Simulation summary

With DFT-PBE, we obtain for SrHfO<sub>3</sub> (strontium hafnium oxide) (space group Imma, #74) (-3% biaxial strain in the (001) plane) (remark: doubtful) a harmonic average of the effective mass of holes over crystal directions of 0.702 m0.
With DFT-PBEsol, we obtain for intermetallic CoNiIn (space group P3m1, #156) (+1% biaxial strain in the (0001) plane) an ε<sub>⊥</sub> (normal to the (0001) plane) of -0.613 %.
With LDA+U, we obtain for rhombohedral perovskite KNbO<sub>3</sub> (remark: doubtful) a harmonic average of the effective mass of holes over crystal directions of 1.630 m0.
Calculations on rock salt ClRb with MACE-MPA-0 (machine-learned potential) (remark: without LO-TO splitting) yield an ω<sub>max</sub>(Γ) of 98 cm⁻¹. Experimentally, ClRb (Fm-3m) has a highest zone-centre phonon of 118 cm⁻¹ (film, far-infrared transmission).
With SevenNet-0+D3(BJ) (machine-learned potential), we obtain for GaAlO<sub>3</sub> (gallium aluminum oxide) (space group R3, #146) an E − E(R32 ordering) of -1.284 meV per atom.
Calculations on intermetallic Ru<sub>3</sub>Rh (space group P-6m2, #187) (-1.5% biaxial strain in the (0001) plane) with DFT-r2SCAN yield a lowest zone-centre optic mode frequency (negative when imaginary) of 125.2 cm⁻¹.
With EAM (force field), we obtain for FeCu2 (space group Fm-3m) a volume per atom of 14.8 A^3/atom.
With DFT-PBEsol, we obtain for HfSnO4 (space group R-3m) (at 10 GPa) a lattice constant a of 3.479 angstrom, a c-axis length of 17.81 angstrom, a crystallographic density D<sub>x</sub> of 9.640 g cm⁻³, an average distance from each atom to its closest neighbor of 2.147 angstrom, a smallest first-neighbour distance of tin of 2.150 angstrom and a maximum distance from Sn to its first-shell neighbors of 2.220 angstrom.
Calculations on NbV<sub>3</sub>C<sub>4</sub> (niobium vanadium carbide) (space group Pm-3m, #221) with rev-vdW-DF2 yield a volume per atom of 9.6 A^3/atom.
Calculations on Au3CuSn4 (space group P2/m) (-2.4% biaxial strain in the (010) plane) with DFT-r2SCAN yield a DOS within ~0.2 eV of E<sub>F</sub> of 0.313 states/eV per atom and a mean biaxial stress (tension positive) of -3.112 GPa.
With rev-vdW-DF2, we obtain for alpha-PbO (space group P4/nmm) a volume per atom of 20.5 A^3/atom. When PbO (P4/nmm) is measured, the volume is 19.88 Å³/atom (300 K, diffraction).
Calculations on CPbTi<sub>2</sub> MAX phase (-0.75% biaxial strain in the (0001) plane) with DFT-PBEsol yield an ε<sub>⊥</sub> (normal to the (0001) plane) of 0.401 %.
Calculations on CsCl-type CoFe (-3.6% biaxial strain in the (001) plane, other dimensions held) with DFT-r2SCAN yield a DOS within ~0.2 eV of E<sub>F</sub> of 0.419 states/eV per atom, an average Fermi velocity of 5.873 10⁵ m/s, a spin polarization ratio near the Fermi energy of -40.98 % and a maximum spin magnetic moment on a single atom of 2.932 μ_B. When unstrained CoFe (Pm-3m) is measured, the ordered moment is 2.9 μB (for Fe, ordered alloy, neutron diffraction and magnetometer).
With HSE03, we obtain for Zn<sub>6</sub>WO<sub>8</sub> (zinc tungsten oxide) (space group Fm-3m, #225) (at 2 GPa) a calculated band-gap energy of 0.00 eV.
Calculations on WNbS<sub>4</sub> (tungsten niobium sulfide) (space group P-6m2, #187) with r²SCAN+rVV10 yield an E<sub>f</sub> of -1.08 eV/atom.
With LAK, we obtain for Fe<sub>5</sub>CdO<sub>8</sub> (iron cadmium oxide) (space group F-43m, #216) a magnetic moment per atom of 1.00 μB/atom.
Calculations on HfTi3O8 (space group C2/m) (+3% biaxial strain in the (100) plane) with DFT-HSE06 yield a calculated smallest valence-to-conduction band gap at the same k-point of 3.441 eV.
Calculations on Ge2SeTe (space group R-3m) with PET-MAD-S 1.6 (machine-learned potential) yield an E<sub>f</sub> of -0.06 eV/atom.
With MACE-MPA-0 (machine-learned potential), we obtain for BaCaHf<sub>2</sub>O<sub>6</sub> (barium calcium hafnium oxide) (space group Amm2, #38) (remark: without LO-TO splitting) an ω<sub>max</sub>(Γ) of 785 cm⁻¹.
Calculations on FeS (iron sulfide) (space group P4/nmm, #129) with rev-vdW-DF2 yield a DOS within ~0.2 eV of E<sub>F</sub> of 0.527 states/eV per atom and an average Fermi velocity of 3.086 10⁵ m/s.
Calculations on GeSi (space group R-3m, #166) with DFT-PBE yield a calculated band-gap energy of 0.38 eV. Experimentally, Si0.5Ge0.5 (alloy, amorphous) has an optical gap of 1.43 eV (film, hydrogenated a-Si,Ge:H, about 50 at.% Ge, magnetron sputtered, Tauc plot).
Calculations on luzonite-type AlAs<sub>4</sub>Ga<sub>3</sub> (at 4 GPa) with DFT-r2SCAN yield a lowest zone-centre optic mode frequency (negative when imaginary) of 75.92 cm⁻¹ and a mean clamped-ion dielectric constant of 10.14.
Calculations on Ge<sub>2</sub>PbSi (space group P3m1, #156) (+3% biaxial strain in the (0001) plane) with DFT-PBE yield a DOS within ~0.2 eV of E<sub>F</sub> of 0.153 states/eV per atom.
Calculations on RuSi2 (space group Fm-3m) (on the lattice of NiSi2) with DFT-r2SCAN yield a DOS within ~0.2 eV of E<sub>F</sub> of 0.596 states/eV per atom and an average Fermi velocity of 6.640 10⁵ m/s.